When PtNi3Si4 (space group Pm) is calculated with r2SCAN meta-GGA, the formation energy is -0.53 eV/atom.
As measured, ZnTiO3 (R-3) has a formation enthalpy of -309.1 kcal/mol (298 K). When LiNbO3-type ZnTiO3 (space group R3c) is calculated with MACE-MPA-0 (machine-learned potential), the formation energy is -2.51 eV/atom.
We ran GGA-PBEsol on YLuZr2O7 (space group Imma) and found that its formation energy is -3.51 eV/atom.
We ran GGA-PBE on RuCo2NiSi8 (space group Cm) and found that its formation energy is -0.40 eV/atom.
Measurements on NbSn0.3333 (alloy, Pm-3n) find a formation enthalpy of -21.59 kJ/mol (298 K, Knudsen effusion mass spectrometry at high temperature). When niobium stannide (space group Pm-3m) is calculated with GGA-PBEsol, the formation energy is -0.13 eV/atom.
When Cd5S4Se (space group I-4m2) is calculated with GGA-PBEsol, the formation energy is -0.60 eV/atom.
When In4PAs3 (space group Pm) is calculated with PET-OMAD-S (machine-learned potential), the formation energy is -0.19 eV/atom.
In experiments on ZrTiO4 (orthorhombic alpha-PbO2 type, disordered, Pbcn), the formation enthalpy is -2015 kJ/mol (powder, 298 K, oxide-melt solution calorimetry with tabulated oxide enthalpies). We ran GGA-PBEsol on zirconium titanate (space group P-4m2) and found that its formation energy is -3.22 eV/atom.
When RhCo (space group R-3m) is calculated with DFT-LDA (remark: doubtful: it includes the strain energy of another functional's geometry), the formation energy is 0.10 eV/atom.
We ran GGA-PBE on Ag3Bi2SbS6 (space group P-3m1) and found that its formation energy is -0.20 eV/atom.
When Sr2PbGeO6 (space group Fm-3m) is calculated with GGA-PBEsol, the formation energy is -2.01 eV/atom.
When TaCrAl10 (space group P312) is calculated with GGA-PBEsol, the formation energy is -0.13 eV/atom.